LDA predicts that RbBi2 (space group Fd-3m) (remark: doubtful) has a density of states N(E) averaged over approximately EF ± 0.2 eV of 0.667 states/eV per atom.

Experimentally, Co0.5Pd0.5 (alloy, Fm-3m) has an ordered moment of 1.97 μB (for Co, magnetic diffuse neutron scattering). PBE gives CoPd (space group #166) a density of states N(E) averaged over approximately EF ± 0.2 eV of 1.164 states/eV per atom, an average Fermi velocity of 3.390 10⁵ m/s, a spin polarization ratio near the Fermi energy of -75.60 % and a largest local spin magnetic moment μ_spin of 1.924 Bohr magnetons.

PBE predicts that a sheet of NbSnS4 has a density of states N(E) averaged over approximately EF ± 0.2 eV of 0.453 states/eV per atom.

PBEsol+D3(BJ) gives CGe3Si3Sn (space group #25) a density of states N(E) averaged over approximately EF ± 0.2 eV of 0.121 states/eV per atom.

PBEsol predicts that Cu3Ir3V2 (space group #115) (P = 15 GPa) has a density of states N(E) averaged over approximately EF ± 0.2 eV of 0.935 states/eV per atom.

PBE predicts that Br4CHg4 (space group #139) (with the lattice vectors of Cd4CBr4) (remark: doubtful) has a density of states N(E) averaged over approximately EF ± 0.2 eV of 0.167 states/eV per atom.

SCAN gives GeNa6Se (space group #187) a density of states N(E) averaged over approximately EF ± 0.2 eV of 0.232 states/eV per atom.

rVV10 gives AlCu (space group #166) a density of states N(E) averaged over approximately EF ± 0.2 eV of 0.312 states/eV per atom and an average Fermi velocity of 9.791 10⁵ m/s.

SCAN predicts that θ-tantalum nitride (space group #187) has a density of states N(E) averaged over approximately EF ± 0.2 eV of 0.030 states/eV per atom.

LDA gives MnFeCoNi (space group Cmmm) (at 1.5 GPa) (remark: doubtful) a density of states N(E) averaged over approximately EF ± 0.2 eV of 1.621 states/eV per atom, a spin polarization ratio near the Fermi energy of 12.13 % and a largest local spin magnetic moment μ_spin of 1.284 Bohr magnetons.

WC predicts that GePt4Si3 (space group #6) (-0.8% [010] uniaxial strain) has a density of states N(E) averaged over approximately EF ± 0.2 eV of 0.247 states/eV per atom.

LDA predicts that TiGe (space group P63/mmc) (started as NiAs type) (remark: doubtful) has a density of states N(E) averaged over approximately EF ± 0.2 eV of 0.472 states/eV per atom.

PBEsol predicts that CuNi2 (space group #139) ((001) biaxial strain, ε∥ = +2%, ε⊥ = 0) has a density of states N(E) averaged over approximately EF ± 0.2 eV of 1.449 states/eV per atom, an average Fermi velocity of 2.193 10⁵ m/s, a spin polarization ratio near the Fermi energy of -71.55 %, a largest local spin magnetic moment μ_spin of 0.481 Bohr magnetons, a strain energy of 10.84 meV atom⁻¹ and an average of the two in-plane principal stresses (tension taken as positive) of 7.846 GPa.

PBEsol gives Ti5CN4 (space group R-3m) (-3% biaxial strain in the (11-20) plane, other dimensions held) a density of states N(E) averaged over approximately EF ± 0.2 eV of 0.349 states/eV per atom, a strain energy of 41.00 meV atom⁻¹ and an average of the two in-plane principal stresses (tension taken as positive) of -24.65 GPa.

Experimentally, Sr2CoWO6 (P21/c) has an ordered moment of 2.35 μB (powder, for Co, 4 K, neutron diffraction). PBEsol gives Sr2CoWO6 (strontium cobalt tungstate) (space group #225) a density of states N(E) averaged over approximately EF ± 0.2 eV of 0.423 states/eV per atom, a spin polarization ratio near the Fermi energy of -97.49 % and a largest local spin magnetic moment μ_spin of 2.580 Bohr magnetons.

PBEsol predicts that HgNa3 (space group #225) has a density of states N(E) averaged over approximately EF ± 0.2 eV of 0.413 states/eV per atom and an average Fermi velocity of 8.038 10⁵ m/s.